Simulation summary

ordered Mg₀.₀₆₂₅Cd₀.₉₃₇₅Se [Im3̄m] by B3LYP => heat of formation -0.62 eV per atom
Li₂Ga [Cmcm] by r²SCAN+rVV10 => heat of formation -0.31 eV per atom [experiment: formation enthalpy = -73.8 kJ/mol, or -0.255 eV per atom (by direct reaction calorimetry)]
LaCoAl₄ [Pmma] by r2SCAN meta-GGA => heat of formation -0.50 eV per atom
CePt₂In₆Pb [I4/mmm] by r²SCAN+rVV10 => heat of formation -0.57 eV per atom
BaGa2GeS6 [P1] by r²SCAN+rVV10 => heat of formation -1.13 eV per atom
hollandite KCr₄O₈ by r2SCAN meta-GGA => heat of formation -2.27 eV per atom
ScMoO₄ [Pbcn] by r²SCANh => heat of formation -2.81 eV per atom
InSiAs [Imm2] by r²SCAN+rVV10 => heat of formation -0.15 eV per atom
Cu5Au5Al2 [C2/m] by r2SCAN meta-GGA => heat of formation -0.18 eV per atom
r-TiAl₂ by r2SCAN meta-GGA => heat of formation -0.47 eV per atom
LaZr₂N₂ [Immm] by r2SCAN meta-GGA => heat of formation -1.48 eV per atom
Ca24Mg7SnO32 [Fmmm] by r²SCAN0 => heat of formation -3.00 eV per atom
LuIn7Ga24O48 [Cm] by B3LYP => heat of formation -1.91 eV per atom
Sc₇MoB₂₄O₄₈ [P1] by r2SCAN meta-GGA => heat of formation -2.80 eV per atom
TlGe₃SbTe₅ [R3m] by r²SCAN+rVV10 => heat of formation -0.11 eV per atom
Sc₄Ir₇Ge₆ [Im3̄m] by r2SCAN meta-GGA => heat of formation -0.93 eV per atom